Computed values

Within revPBE, ordered Hf0.5Ti0.5VO4 [No. 35] is found to have a theoretical E_gap of 0.00 eV.

Within r²SCAN, ordered K0.5Li0.5BiO3 [No. 160] (same cell size and shape as KLiNb2O6) is found to have a theoretical E_gap of 0.00 eV.

CoZrP2 [No. 129] (+3% axial strain in the [001] direction) was studied in r²SCAN, where its theoretical E_gap equals 0.00 eV.

SrMgNi4O8 [I-4m2] (spins alternating (110) planes) was studied in PBEsol, where its theoretical E_gap equals 0.16 eV.

Within optB88-vdW, Li2NbSbO6 [No. 146] is found to have a theoretical E_gap of 2.90 eV.

beta-Ge3N4 [P63/m] was studied in HSE06, where its theoretical E_gap equals 3.46 eV.

Within r2SCAN+D4, Ga5As2Sb3 [R3m] (+2% biaxial strain in the (0001) plane) is found to have a theoretical E_gap of 0.00 eV.

Within PBE0@PBE, Rb2GeSe3 [No. 12] (-2.4% [001] uniaxial strain, lateral dimensions fixed) is found to have a theoretical E_gap of 3.13 eV.

PbTiO2S [No. 123] (at a pressure of 5 GPa) was studied in HSE06, where its theoretical E_gap equals 0.58 eV.

Ga2B3N4As [R3m] was studied in PBE+D3, where its theoretical E_gap equals 0.00 eV.

CsRbMnCl4 [No. 107] (ferromagnetic (110) planes stacked antiferromagnetically) was studied in PBE0, where its theoretical E_gap equals 5.98 eV.

cubic perovskite CaVO3 (at a pressure of 2.5 GPa) was studied in BLYP, where its theoretical E_gap equals 0.00 eV.

Within HSE06@PBE, CdHgS2 [P3m1] (-1.2% biaxial strain in the (10-10) plane) is found to have a theoretical E_gap of 1.15 eV.

Measurements on Si0.5Ge0.5 (alloy, amorphous) find an optical gap of 1.43 eV (film, hydrogenated a-Si,Ge:H, about 50 at.% Ge, magnetron sputtered, Tauc plot). SiGe [Pmna] was studied in GW (G0W0@PBE), where its theoretical E_gap equals 0.88 eV.

Within WC, ordered In0.125Ga0.5Al0.375Sb [No. 160] (at a pressure of 4 GPa) is found to have a theoretical E_gap of 0.15 eV.

Pb2SbVO6 [No. 38] was studied in LDA, where its theoretical E_gap equals 1.35 eV.

Ba2ZrHfO6 [P4/mmm] was studied in PBE, where its theoretical E_gap equals 3.35 eV.

Li7Sn2 [No. 65] (+0.5% axial strain in the [010] direction) was studied in rev-vdW-DF2, where its theoretical E_gap equals 0.00 eV.

Within HSEsol, a 2D form of GeS (both in-plane lattice constants changed by +0.5%) (remark: doubtful: the k-points may have missed a band edge, or a crossing of bands) is found to have a theoretical E_gap of 2.45 eV.

Within revPBE, Sn2PbSiO8 [No. 119] (remark: doubtful: the gap is so narrow that the bands may be crossed or inverted) is found to have a theoretical E_gap of 0.05 eV.

rhombohedral BiAlO3 (+3.6% shear deformation between [0001] and [1-100]) was studied in HSE06@PBE, where its theoretical E_gap equals 4.00 eV.

Within SCAN, Ru2CoNiAl4 [No. 65] (under biaxial strain of -2% in the (001) plane) is found to have a theoretical E_gap of 0.00 eV.

As measured, Ag (Fm-3m) at ambient pressure has a band gap of 0 eV (a metal, no gap). Within rSCAN, Ag [Fm-3m] (at 6 GPa) is found to have a theoretical E_gap of 0.00 eV.

ordered PtPdGe0.5Si1.5 [No. 6] (at a pressure of 5 GPa) was studied in optB88-vdW, where its theoretical E_gap equals 0.00 eV.